Task: estimate the DFT-PBEsol result for ZnGa4 [Ccce] (on the lattice of AuGa4).
Answer: average nearest-neighbor distance ⟨d_NN⟩ 2.636 Å and average Zn-site bond length (8 nearest neighbors) 2.640 Å

Task: estimate the DFT-r2SCAN result for Y2TaAsO8 [Cm] (-3% biaxial strain in the (100) plane) (remark: doubtful).
Answer: hole effective mass (harmonic mean over directions) 3.571 mₑ

Task: estimate the DFT-PBE result for monoclinic Cr₄TiVC₄ [C2/m, monoclinic].
Answer: average Ti-site bond length (6 nearest neighbors) 2.125 Å

Q: What does MACE-MPA-0 (machine-learned potential) give for trigonal ordered Mg₀.₂₅Cd₀.₂₅Zn₀.₅O [P3m1, trigonal]?
A: The ΔE_f is -1.73 eV atom⁻¹.

Task: estimate the DFT-r2SCAN result for vacancy-ordered double perovskite Cs2TeCl6 [Fm-3m] (-1% biaxial strain in the (001) plane) (remark: doubtful).
Answer: hole effective mass (harmonic mean over directions) 2.119 mₑ

Task: estimate the DFT-PBEsol result for Pb2ZrSnO6 [R3m].
Answer: electron effective mass 0.35 mₑ

Q: What does DFT-PBE give for trigonal LiCuCl₂ [P3m1, trigonal]?
A: The lowest optical-branch frequency at the BZ center (negative for an imaginary mode) is 55.06 cm⁻¹ and the orientationally averaged electronic relative permittivity ε_r,∞ is 3.432.

Q: What does PET-OMat-S (machine-learned potential) give for orthorhombic Fe₂Co₃Pt [Cmmm, orthorhombic]?
A: The lowest optical-branch frequency at the BZ center (negative for an imaginary mode) is -52.28 cm⁻¹.

Q: What does BKS (force field) give for stishovite (silicon dioxide) (+4.5% uniaxial strain along [110])?
A: The V/N is 7.8 Å³/atom.
When unstrained SiO2 (P42/mnm) is measured, the volume is 7.75 Å³/atom (diffraction).

Q: What does DFT (LDA) give for TiSiC2 [P3m1] (+2% biaxial strain in the (0001) plane, other dimensions held) (remark: doubtful)?
A: The hole effective mass (harmonic mean over directions) is 1.435 mₑ.

Task: estimate the PET-OMat-S (machine-learned potential) result for hexagonal Hf₆ReGa₂ [P6̄2m, hexagonal].
Answer: V/N 20.1 Å³/atom

Task: estimate the optB88-vdW result for hexagonal TaMo₃As₄ [P6̄m2, hexagonal] (-1% uniaxial strain along [0001]).
Answer: V/N 17.0 Å³/atom